Computed values

According to revTPSS, K2CdSiTe4 in I-42m (remark: doubtful: it includes the strain energy of another functional's geometry) has a formation energy of -0.64 eV/atom.

According to SevenNet-l3i5 (machine-learned potential), tetragonal BaPd$_{2}$Ag$_{4}$ in I4/mmm has a formation energy of -0.20 eV/atom.

At the rSCAN level, triclinic Rb$_{3}$KSn$_{2}$I$_{12}$ in P1 (remark: doubtful: it includes the strain energy of another functional's geometry) shows a formation energy of -1.16 eV/atom.

At the r2SCAN level, CsRbMgMnF6 in Pmmm shows a formation energy of -3.27 eV/atom.

According to r2SCAN, trigonal MoMnGaC in P$\bar{3}$m1 has a formation energy of -0.18 eV/atom.

According to rVV10, UBi2 in P4/nmm (remark: not the ground state; doubtful: it includes the strain energy of another functional's geometry) has a formation energy of 0.01 eV/atom. As measured, it has a formation enthalpy of -102 kJ/mol, or -0.354 eV/atom (298 K).

At the r2SCAN level, monoclinic Ga$_{4}$AlIn$_{5}$P$_{4}$Sb$_{6}$ in Cm shows a formation energy of -0.28 eV/atom.

According to r2SCAN, Li3AlCu12 in Im-3m has a formation energy of -0.06 eV/atom.

At the PBEsol level, tetragonal V$_{5}$Te$_{4}$ in I4/m shows a formation energy of -0.31 eV/atom.

According to LAK, NbSnPb in Cc (remark: doubtful: it includes the strain energy of another functional's geometry) has a formation energy of 0.12 eV/atom.

At the LDA level, CaGeO$_{3}$ wollastonite in P$\bar{1}$ (remark: doubtful: it includes the strain energy of another functional's geometry) shows a formation energy of -2.62 eV/atom. When CaGeO3 (P-1) is measured, the formation enthalpy is -1280 kJ/mol (298 K, thermochemical tables).

At the PET-OMAD-S (machine-learned potential) level, orthorhombic Hf$_{2}$ZrN$_{4}$ in Cmcm shows a formation energy of -1.80 eV/atom.

According to PBEsol, monoclinic Be$_{2}$Ge$_{2}$PSbAs$_{2}$ in C2 has a formation energy of -0.11 eV/atom.

At the PBEsol level, tetragonal Pu$_{4}$O$_{4}$I$_{3}$Cl in I4mm shows a formation energy of -2.60 eV/atom.

According to LDA, Ba7Sr4Ca in P-3m1 (remark: doubtful: it includes the strain energy of another functional's geometry) has a formation energy of 0.10 eV/atom.

At the r2SCAN level, rhombohedral BaRhAg$_{2}$In$_{4}$ in R$\bar{3}$m shows a formation energy of -0.33 eV/atom.

At the HSE06 level, monoclinic Au$_{8}$CuGe$_{2}$ in C2/m (remark: doubtful: it includes the strain energy of another functional's geometry) shows a formation energy of 0.07 eV/atom.

At the PBEsol level, rhombohedral Al$_{8}$As$_{3}$PSb$_{4}$ in R$\bar{3}$m shows a formation energy of -0.12 eV/atom.

At the MACE-MPA-0 (machine-learned potential) level, Sc2In3AlN6 in P31m shows a formation energy of -0.75 eV/atom.

At the MACE-MPA-0 (machine-learned potential) level, monoclinic Ni$_{4}$Co$_{2}$AuIn$_{3}$ in Pm shows a formation energy of 0.11 eV/atom.

At the SevenNet-l3i5 (machine-learned potential) level, tetragonal KNaTlPO$_{4}$ in I$\bar{4}$ shows a formation energy of -1.95 eV/atom.

At the r2SCAN level, monoclinic Y$_{2}$SSe$_{2}$ in C2/m shows a formation energy of -2.27 eV/atom.

At the OFR2 level, monoclinic Pb$_{2}$Sn$_{4}$S$_{4}$TeSe in Cm (remark: doubtful: it includes the strain energy of another functional's geometry) shows a formation energy of -0.44 eV/atom.

At the PBEsol level, orthorhombic Ba$_{4}$CuAu$_{3}$As$_{4}$ in Imm2 shows a formation energy of -0.88 eV/atom.

According to HSE06, monoclinic Ag$_{4}$Hg$_{2}$SiGeS$_{6}$Te$_{2}$ in Pm has a formation energy of -0.30 eV/atom.

According to HSE06, trigonal HgSnSe in P3m1 has a formation energy of -0.22 eV/atom.

According to PBEsol, Au3Sn2Sb2 in C2/m has a formation energy of -0.13 eV/atom.

According to r2SCAN, orthorhombic Fe$_{6}$Ga$_{4}$Si$_{3}$Ge$_{5}$ in Amm2 has a formation energy of 0.05 eV/atom.

According to MACE-MPA-0 (machine-learned potential), a sheet of hexagonal Ni$_{2}$PTe$_{2}$ in P6$_{3}$/mmc (1L) (remark: doubtful: it includes the strain energy of another functional's geometry) has a formation energy of -0.26 eV/atom.

At the r2SCAN+rVV10 level, rhombohedral IrCo$_{2}$Al$_{4}$ in R$\bar{3}$m shows a formation energy of -0.54 eV/atom.

According to PBEsol, tetragonal VMo$_{4}$GeSi$_{2}$ in I4/mcm has a formation energy of -0.42 eV/atom.

According to LDA, wolframite-type GaNbO$_{4}$ (remark: doubtful: it includes the strain energy of another functional's geometry) has a formation energy of -2.71 eV/atom.